Calculated properties

According to r²SCAN+rVV10, In2V2Te5 (No. 164) (remark: the magnetic order is undecided) has a largest atom-resolved magnetic moment of 2.59 Bohr magnetons, a μ0M of 0.00 T, an absolute value of the spin polarization at EF of 9 % and a ferromagnetic stabilization energy relative to the lowest competing magnetic order of -100 meV per magnetic atom. At the r²SCAN+U level, BaYNiO4 (No. 123) shows a largest atom-resolved magnetic moment of 0.83 Bohr magnetons, a μ0M of 0.00 T and a ferromagnetic stabilization energy relative to the lowest competing magnetic order of -1 meV per magnetic atom. At the r2SCAN meta-GGA level, BaLa5Ir3 (P21/m) (remark: the magnetic order is undecided) shows a largest atom-resolved magnetic moment of 0.13 Bohr magnetons, a μ0M of 0.01 T and an absolute value of the spin polarization at EF of 9 %. At the r²SCAN+U level, CuV2O6 (No. 2) (remark: the magnetic order is undecided) shows a largest atom-resolved magnetic moment of 0.71 Bohr magnetons, a μ0M of 0.11 T and a ferromagnetic stabilization energy relative to the lowest competing magnetic order of 0.0 meV per magnetic atom. In experiments on it, the ordered moment is 0.7 μB (triclinic, for Cu, 0 K, powder neutron diffraction with NMR extrapolation). According to r2SCAN meta-GGA, CaNF (No. 164) (remark: the magnetic order is undecided) has a largest atom-resolved magnetic moment of 0.07 Bohr magnetons, a μ0M of 0.01 T and an absolute value of the spin polarization at EF of 13 %. According to r²SCAN+rVV10, FeNi2Bi (No. 139) (remark: the magnetic order is undecided) has a largest atom-resolved magnetic moment of 3.18 Bohr magnetons, a μ0M of 0.72 T, an absolute value of the spin polarization at EF of 18 % and a ferromagnetic stabilization energy relative to the lowest competing magnetic order of 1 meV per magnetic atom. According to r²SCAN+U, ZnFeCrO4 spinel (No. 74) has a largest atom-resolved magnetic moment of 4.00 Bohr magnetons, a μ0M of 0.32 T and a ferromagnetic stabilization energy relative to the lowest competing magnetic order of -39 meV per magnetic atom. According to r²SCAN+U+rVV10, CdCl2-type NiCl2 has a largest atom-resolved magnetic moment of 1.67 Bohr magnetons, a μ0M of 0.00 T and a ferromagnetic stabilization energy relative to the lowest competing magnetic order of -1 meV per magnetic atom. Experiment gives NiCl2 (R-3m) an ordered moment of 2.11 μB (for Ni). At the r²SCAN+rVV10 level, Bi2Mn2O3S2 (No. 119) shows a largest atom-resolved magnetic moment of 3.80 Bohr magnetons, a μ0M of 0.00 T and a ferromagnetic stabilization energy relative to the lowest competing magnetic order of -224 meV per magnetic atom. At the r2SCAN meta-GGA level, Fe2GaAl (No. 139) shows a largest atom-resolved magnetic moment of 2.47 Bohr magnetons, a μ0M of 0.00 T, an absolute value of the spin polarization at EF of 0.00 % and a ferromagnetic stabilization energy relative to the lowest competing magnetic order of -123.6 meV per magnetic atom. At the r²SCAN+U level, Mn4SiO10 (No. 84) shows a largest atom-resolved magnetic moment of 2.50 Bohr magnetons, a μ0M of 0.00 T and a ferromagnetic stabilization energy relative to the lowest competing magnetic order of -23 meV per magnetic atom. According to r²SCAN+U, Zn11Fe2O14 (No. 160) has a largest atom-resolved magnetic moment of 4.06 Bohr magnetons and a ferromagnetic stabilization energy relative to the lowest competing magnetic order of -135 meV per magnetic atom. At the DFT (PBEsol) level, Sc2TiCoC3 (No. 123) (remark: the magnetic order is undecided) shows a largest atom-resolved magnetic moment of 1.15 Bohr magnetons, a μ0M of 0.23 T, an absolute value of the spin polarization at EF of 9 % and a ferromagnetic stabilization energy relative to the lowest competing magnetic order of 4 meV per magnetic atom. At the r²SCAN+U level, Rb3Li4TlCo6W4O22 (No. 1) shows a largest atom-resolved magnetic moment of 2.43 Bohr magnetons, a μ0M of 0.00 T and a ferromagnetic stabilization energy relative to the lowest competing magnetic order of -85 meV per magnetic atom. According to r²SCAN+rVV10, ScAlMo2Sb2O12 (No. 65) has a largest atom-resolved magnetic moment of 0.47 Bohr magnetons, a μ0M of 0.00 T and a ferromagnetic stabilization energy relative to the lowest competing magnetic order of -34.8 meV per magnetic atom. According to r²SCAN+U+rVV10, VSbO4Se (P21) has a largest atom-resolved magnetic moment of 1.53 Bohr magnetons, a μ0M of 0.00 T and a ferromagnetic stabilization energy relative to the lowest competing magnetic order of -3 meV per magnetic atom. At the HSE06 hybrid DFT level, Rb2Bi3Sc2TiOs3O18 (P3) shows a largest atom-resolved magnetic moment of 1.35 Bohr magnetons, a μ0M of 0.00 T and a ferromagnetic stabilization energy relative to the lowest competing magnetic order of -63.7 meV per magnetic atom. At the r²SCAN+U+rVV10 level, CoSnWO6 (No. 2) shows a largest atom-resolved magnetic moment of 2.61 Bohr magnetons, a μ0M of 0.00 T and a ferromagnetic stabilization energy relative to the lowest competing magnetic order of -3.8 meV per magnetic atom. According to DFT (PBEsol), MnFeB2 (No. 109) has a largest atom-resolved magnetic moment of 1.67 Bohr magnetons, a μ0M of 1.20 T, an absolute value of the spin polarization at EF of 31 % and a ferromagnetic stabilization energy relative to the lowest competing magnetic order of 6 meV per magnetic atom. Measurements on MnFeB2 (alloy, Pnma) find a saturation moment per atom of 0.6816 μB (magnetometry). At the r2SCAN meta-GGA level, MnFeB (Cmcm) shows a largest atom-resolved magnetic moment of 3.14 Bohr magnetons, a μ0M of 0.00 T, an absolute value of the spin polarization at EF of 0.00 % and a ferromagnetic stabilization energy relative to the lowest competing magnetic order of -191 meV per magnetic atom. According to r²SCAN+rVV10, Cu2MnWTe5 (No. 5) (remark: the magnetic order is undecided) has a largest atom-resolved magnetic moment of 3.91 Bohr magnetons, a μ0M of 0.18 T, an absolute value of the spin polarization at EF of 38 % and a ferromagnetic stabilization energy relative to the lowest competing magnetic order of 0.0 meV per magnetic atom. At the r²SCAN+rVV10 level, Zn3AlCrN4 (No. 14) shows a largest atom-resolved magnetic moment of 2.53 Bohr magnetons, a μ0M of 0.00 T and a ferromagnetic stabilization energy relative to the lowest competing magnetic order of -4 meV per magnetic atom. According to r2SCAN meta-GGA, Ti6Ge (No. 187) has a largest atom-resolved magnetic moment of 0.63 Bohr magnetons, a μ0M of 0.01 T and an absolute value of the spin polarization at EF of 4 %. At the r²SCAN+rVV10 level, TiRu2O7 (No. 18) shows a largest atom-resolved magnetic moment of 1.07 Bohr magnetons, a μ0M of 0.00 T and an absolute value of the spin polarization at EF of 0.00 %.